Q: What does DD-r²SCANH with spin-orbit coupling give for ferroelectric NbLiO₃ [R3c]?
A: The calculated energy band gap is 5.68 eV.
Experiment gives it a band gap of 4.0 eV (approximate value).

Q: What does G0W0 with spin-orbit coupling give for Li2Cd3GeTe3Se2S [P1]?
A: The calculated energy band gap is 1.97 eV.

Task: estimate the HSE result for the strontium cadmium oxide SrCd₃O₄ [P2/c].
Answer: calculated energy band gap 2.03 eV

Q: What does HSE give for Al₆Ba₃Si₂O₁₆ [C2]?
A: The calculated energy band gap is 6.03 eV.

Q: What does r²SCANh give for Cu4HfSe4 [R3m]?
A: The calculated energy band gap is 0.65 eV.

Q: What does HSE give for TaON [Pbca]?
A: The calculated energy band gap is 3.36 eV.
In the lab, TaON (P21/c) shows a band gap of 2.4 eV (powder, diffuse reflectance).

Task: estimate the r²SCAN result for the Ni-Pd compound Ni₂Pd₃ [I4/mmm].
Answer: calculated energy band gap 0.00 eV

Task: estimate the HSE result for the rubidium erbium magnesium bromide RbErMgBr₆ [P312] (remark: 4f levels left out).
Answer: calculated energy band gap 5.64 eV

Q: What does an optimally tuned hybrid with spin-orbit coupling give for AgScO2 [Pna21]?
A: The calculated energy band gap is 3.79 eV.
When AgScO2 (R-3m) is measured, the optical gap is 3.8 eV (powder, diffuse reflectance).

Task: estimate the HSE result for GaCdAsS [R3m].
Answer: calculated energy band gap 1.35 eV

Q: What does HSEsol give for MgZn4Be3Te8 [P-4]?
A: The calculated energy band gap is 2.79 eV.

Q: What does optB86b-vdW give for Mo₂SiSe₂S₄ [P3m1]?
A: The calculated energy band gap is 0.35 eV.

Task: estimate the HSE result for Pd₄Na₈TeS₇ [Pm].
Answer: calculated energy band gap 1.70 eV

Q: What does r²SCAN+rVV10 give for Hf₂OS₃ [P2₁/m]?
A: The calculated energy band gap is 1.77 eV.

Task: estimate the G0W0 with spin-orbit coupling result for the platinum hafnium tin sulfide Pt₅Hf₄SnS₂₀ [C2/m].
Answer: calculated energy band gap 1.89 eV

Task: estimate the HSE result for SrLaY3Ge3O13 [P63].
Answer: calculated energy band gap 5.44 eV

Q: What does an optimally tuned hybrid with spin-orbit coupling give for double perovskite CdSr₂TeO₆?
A: The calculated energy band gap is 4.36 eV.
In experiments on CdSr2TeO6 (P21/c), the band gap is 3.8 eV (powder, diffuse reflectance).

Task: estimate the HSEsol result for the lithium dysprosium niobium oxide LiDy₂NbO₆ [R3] (remark: 4f levels left out).
Answer: calculated energy band gap 5.60 eV

Task: estimate the HSE result for orange HgI₂ [P4₂/nmc].
Answer: calculated energy band gap 2.19 eV
Experimentally, HgI2 (tetragonal, P42/nmc) has a band gap of 2.13 eV (300 K, direct).

Task: estimate the HSE result for NaAg2Be4Al3O10 [R-3m].
Answer: calculated energy band gap 3.61 eV

Q: What does r²SCAN give for the aluminum zirconium vanadium oxide AlZrV₂O₆ [R3]?
A: The calculated energy band gap is 0.80 eV.

Task: estimate the HSE result for Ga₁₂ZnRb₄Sb₄P₆ [I-43m].
Answer: calculated energy band gap 1.40 eV

Q: What does r²SCAN give for KBaPb2Hf2TiTaS12 [Pm]?
A: The calculated energy band gap is 0.72 eV.

Q: What does DD-RSH-CAM with spin-orbit coupling give for the strontium gold scandium oxide Sr₂AuScO₄ [Imma]?
A: The calculated energy band gap is 3.92 eV.